First-principles data

At the hybrid DFT (HSE06) level, Sc₂Ir₆B (space group Fm3̄m) shows an E_form of -0.92 eV per atom.

According to SG4, the point defect Hg_In in Cu₃In (space group P6₃/mmc) (1 of 6 replaced) has a DOS within ~0.4 eV of E_F of 0.318 states/eV per atom.

At the MACE-MPA-0 (machine-learned potential) level, YScPd (space group Pnma) shows a compression modulus of 69 GPa.

At the hybrid DFT (HSE06) level, chalcopyrite silver selenogallate shows a stiffness matrix element C44 of 25.53 GPa, a Voigt-Reuss-Hill Poisson ratio ν_VRH of 0.341, an isotropic aggregate V_P of 3.825 km s⁻¹, a polycrystalline shear wave velocity of 1.878 km s⁻¹ and an elastic Debye temperature θ_D of 214.5 K. Measurements on it find a C44 of 21.2 GPa (inelastic neutron scattering) and a Debye temperature of 156 K (chalcopyrite).

According to SOGGA, the point defect Ta_Sc (13-fold site) in Sc₅P₄O (space group I4) (doped with 20% tantalum) has a DOS within ~0.4 eV of E_F of 0.456 states/eV per atom.

At the CHGNet 0.3.0 (machine-learned potential) level, W2TiVO8 (space group Imm2) (remark: doubtful: it relaxed to a cell whose proportions differ from the given one's by over 8%) shows a lowest optical-branch frequency at the BZ center (negative for an imaginary mode) of -50.24 cm-1.

According to PET-OMAD-S (machine-learned potential), a HfZr₂N(010) slab (space group Immm) (slab thickness = 6.6 Å) has an E_surf of 1.60 J/m2.

According to HISS, an Y₂ScGe₂(100) slab (space group P4/mbm) (slab thickness = 3.6 Å) has a computed band-gap energy of 0.00 eV.

At the DFT (LDA) level, D022 vanadium trialuminide shows a DOS within ~0.4 eV of E_F of 0.285 states/eV per atom.

At the DFT (LDA) level, the (11-20) surface of CaLaPTe (space group R3m) (6.5 Å film) (remark: doubtful: it includes the strain energy of another functional's geometry) shows an E_surf of 1.10 J/m2.

At the WC level, Y₃CuZnAg (space group I4/mmm) shows a DOS within ~0.4 eV of E_F of 0.872 states/eV per atom.

At the GAM level, the point defect V_Sb× in full-Heusler Ba₂AuSb (calculated in a cell of 32 atoms) (remark: doubtful) shows a cell spin magnetic moment of 0.244 Bohr magnetons and a maximum spin magnetic moment on a single atom of 0.003 Bohr magnetons.

At the vdW-DF2 level, Ti₃Zn₂Ga (space group Cmmm) (remark: doubtful: it includes the strain energy of another functional's geometry) shows an E_form of -0.17 eV per atom.

At the r2SCAN+D3(BJ) level, the (100) surface of H2V2O5 (space group C2/m) (6.0 Å film) shows a maximum spin magnetic moment on a single atom of 0.847 Bohr magnetons.

At the vdW-DF2 level, Co₂NiAl₃ (space group Cmmm) shows a DOS within ~0.4 eV of E_F of 0.490 states/eV per atom, a spin polarisation in the vicinity of the Fermi level of 13.99 % and a maximum spin magnetic moment on a single atom of 0.445 Bohr magnetons.

According to optB88-vdW, a Ba₂Cu₂Cd₂S₅(100) slab (space group C2/m) (slab thickness = 6.6 Å) has a conduction band minimum below the vacuum level of 2.71 eV.